## In2AlGa3As4P2 [Cm, No. 8]
HSE results
calculated band gap: 1.0 eV

## NaTlBa2Br6 [R3, No. 146]
PET-OMat-S (machine-learned potential) results
shear modulus (Hill average): 4.47 GPa
Young's modulus (Hill average): 12.18 GPa
elastic constant C11: 21.48 GPa
elastic constant C12: 13.54 GPa
elastic constant C13: 11.90 GPa
elastic constant C33: 16.91 GPa

## GaAl4N5 [Imm2]
PET-MAD-S 1.6 (machine-learned potential) results
shear modulus (Hill average): 127.8 GPa
Young's modulus (Hill average): 314.5 GPa
Poisson's ratio (Hill average): 0.230
Vickers hardness (empirical estimate): 19.30 GPa
longitudinal speed of sound in a polycrystal: 9.707 km/s
transverse speed of sound in a polycrystal: 5.747 km/s

## Ta3Zr3CN2 [P3m1, No. 156]
GGA-PBEsol results
formation energy: -1.0 eV/atom

## silicon carbide [I212121, No. 24], +0.5% (001) biaxial strain
HSE results
calculated band gap: 0.2 eV
expt.: unstrained SiC (phase not stated): band gap 2.3 eV (298 K, one of two polymorphs)

## Ti4N3 [I4/mmm, No. 139]
PET-MAD-S 1.6 (machine-learned potential) results
formation energy: -1.8 eV/atom

## POBr [P4/nmm]
SevenNet-0+D3(BJ) (machine-learned potential) results
volume: 16 Å³/atom

## CaPb2Br5Cl [Cm, No. 8]
DFT-LDA results
remark: doubtful: it includes the strain energy of another functional's geometry
energy of mixing from CaPb2Br6 and CaPb2Cl6 in the C2/m structure: -3.488 meV/atom

## Rh3As2 [P-3m1]
PBEsol+DMFT results
largest lasting moment of a d shell in the paramagnet: 0.153 μB
largest instantaneous moment of a d shell: 1.222 μB
mass enhancement of the quasiparticles: 1.152

## LiCaCO3F [P-6m2, No. 187]
HSE results
calculated smallest direct gap: 5.635 eV

## KNa2Au3P2 [R-3m, No. 166], +4.5% shear deformation between [1-100] and [0001]
HLE17 results
calculated band gap: 1.4 eV

## BaCaAuGa [R3m], on the lattice of BaCaIrGa
HSE results
calculated band gap: 0.0 eV

## Y3AlN [Pm-3m, No. 221]
HSE results
density of states within about 0.2 eV of the Fermi level: 0.352 states/eV per atom
shear modulus (Hill average): 73.68 GPa
Young's modulus (Hill average): 175.3 GPa
elastic constant C11: 195.2 GPa
elastic constant C12: 43.51 GPa
elastic constant C44: 72.29 GPa

## molybdenum diarsenide [C2/m, No. 12], (001) in-plane biaxial strain of +1.6%, no out-of-plane cell relaxation
GGA-PBEsol results
density of states within about 0.2 eV of the Fermi level: 0.387 states/eV per atom
energy relative to the unstrained cell: 9.212 meV/atom
mean in-plane stress, positive in tension: 5.299 GPa

## MgHg2Zn3Se6 [P3m1, No. 156]
r2SCAN+D3(BJ)-ATM results
volume: 25 Å³/atom

## scheelite-type lutetium arsenate, at the lattice parameters of LuVO4
GGA-PBEsol results
static dielectric constant: 13

## La2PdSi3 [Pmm2], +3% biaxial strain in the (001) plane
optB88-vdW results
density of states within about 0.2 eV of the Fermi level: 0.462 states/eV per atom

## CsKRb2Mg4Bi4 [I4mm]
RS-DDH results
calculated smallest direct gap: 1.041 eV

## BiSbAlS4Br [Cm, No. 8], -2.4% (001) biaxial strain
MACE-MPA-0+D3(BJ) (machine-learned potential) results
remark: without LO-TO splitting
highest zone-center phonon: 351 cm-1

## Mg2CdZn3O6 [P3m1, No. 156], +1.6% (10-10) biaxial strain
GGA-PBEsol results
volume: 10 Å³/atom

## tetragonal zircon BVO [I41/amd, No. 141], +1.5% [001] uniaxial strain
r²SCAN results
remark: without LO-TO splitting
highest zone-center phonon: 874 cm-1
expt.: unstrained BiVO4 (I41/amd): highest zone-centre phonon 858 cm⁻¹ (Raman)

## KNaPb2Br6 [R3, No. 146]
BEEF-vdW results
calculated band gap: 2.9 eV

## MgLa2SnO6 [R-3, No. 148], +0.8% [0001] uniaxial strain
r²SCAN results
calculated smallest direct gap: 5.120 eV

## Ga3AsP2 [Cmc21, No. 36]
r²SCAN results
density: 4.551 g/cm³
mean distance to the nearest neighbour: 2.373 Å
lattice constant a: 3.891 Å
lattice constant b: 20.22 Å
lattice constant c: 6.419 Å
mean distance from the P site to its 4 nearest neighbours: 2.368 Å

## CuAgMnSbS4 [I-4, No. 82]
MACE-MPA-0 (machine-learned potential) results
remark: doubtful: the cell and its end members may not have kept one structure
energy of mixing from Cu2MnSbS4 and Ag2MnSbS4 in the I-42m structure: 0.772 meV/atom

## W2CoPt [Pmm2, No. 25]
BEEF-vdW results
calculated band gap: 0.0 eV

## tin(IV) nitride [Pnma, No. 62]
PET-MAD-S 1.6+D3(BJ) (machine-learned potential) results
lowest optical phonon at the zone centre (negative if imaginary): -76.98 cm⁻¹

## Pb2SnF8 [C2/m, No. 12]
HSE results
remark: without LO-TO splitting
highest zone-center phonon: 582 cm-1

## GeSnS2Se2 [Cm]
r2SCAN+D3(BJ) results
remark: without LO-TO splitting
highest zone-center phonon: 335 cm-1

## SrCaCdS3 [C2/c], on the lattice of SrCaMgS3
GGA-PBEsol results
mean distance to the nearest neighbour: 2.736 Å
mean distance from the Cd site to its 6 nearest neighbours: 2.755 Å

## Zn3WN4 [I-42m, No. 121]
PET-OMAD-S (machine-learned potential) results
bulk modulus: 156 GPa

## Zn2C [P63/mmc, No. 194]
mBEEF results
density of states within about 0.2 eV of the Fermi level: 0.323 states/eV per atom